Calculated properties

At the r2SCAN meta-GGA level, ordered ZnSe₀.₂₅Te₀.₅S₀.₂₅ (Cm, #8) (+1.6% strain applied along the [001] axis) shows a CBM effective mass of 0.15 m0.
According to HSE06+D3, F4 Xe1 (I4/m, #87) (+1.5% shear, axes [001] and [110]) has a calculated band-gap energy of 5.31 eV.
In the lab, LiGaS2 (Pna21) shows a volume of 19.90 Å³/atom (diffraction). At the PET-OMat-S (machine-learned potential) level, LiGaS2 (Pmn21) shows an atomic volume of 20.8 Å³ per atom.
At the r2SCAN+D3(BJ) level, CH₈N₄O₄S (P1̄, #2) (external pressure of 0.5 GPa) (remark: doubtful) shows a CBM effective mass of 5.56 m0.
According to PET-MAD-S 1.6 (machine-learned potential), ordered Cs₂SeTe₀.₅S₁.₅ (Cc, #9) (ordering with P1 symmetry, 62% of pairs unlike) (remark: doubtful: a label or description may not fit the structure that was computed) has a total energy minus that of the P1 configuration in which 75% of pairs are unlike of -4.197 meV atom⁻¹.
According to BEEF-vdW, Mg1 N5 Zr4 (Immm, #71) (ε_biax = -1.5% in the (001) plane) has an atomic volume of 11.7 Å³ per atom.
According to GFN1-xTB (tight binding), Al1 B5 N6 (P3m1, #156) (ε_biax = -2.4% in the (101̄0) plane) has an atomic volume of 6.5 Å³ per atom.
In the lab, unstrained TiSi2 (Fddd) shows a volume of 14.14 Å³/atom (diffraction). According to DFT (PBEsol), C40 TiSi2 (P6222) (+1% biaxial strain in the (10-10) plane) has an atomic volume of 14.1 Å³ per atom.
According to r2SCAN meta-GGA, Cu2 Hf1 P2 (P3̄m1, #164) (ε_biax = -1.5% in the (0001) plane) has a lowest zone-center optical phonon frequency (negative if imaginary) of 114.4 cm⁻¹.
At the GW (G0W0@PBEsol) level, Zn6STe5 (P3m1) (+3% biaxial strain in the (10-10) plane) shows a calculated band-gap energy of 1.02 eV.
According to SOGGA, Au2 In3 Pd2 Sn1 (Pmm2, #25) (with the lattice vectors of Ni₂Au₂In₃Sn) has an electronic DOS in a window of about ±0.2 eV centered on the Fermi energy of 0.326 states/eV per atom.
According to DFT-LDA, Al5 Cd1 Ir6 (Cmmm, #65) has an electronic DOS in a window of about ±0.4 eV centered on the Fermi energy of 0.174 states/eV per atom.
According to EAM (force field), Cu5 Pt3 (I4̄m2, #119) has an atomic volume of 12.3 Å³ per atom.
According to DFT (PBEsol), La1 N2 Ru1 (P3₁21, #152) has an atomic volume of 14.7 Å³ per atom.
At the OFR2 level, Hf1 In1 V2 (P4/mmm, #123) (remark: not the ground state; doubtful) shows a formation enthalpy of 0.12 eV atom⁻¹.
According to LAK, Br6 I1 Rb1 (R3̄m, #166) (remark: doubtful: it relaxed to a cell whose proportions differ from the given one's by over 8%) has an atomic volume of 38.8 Å³ per atom.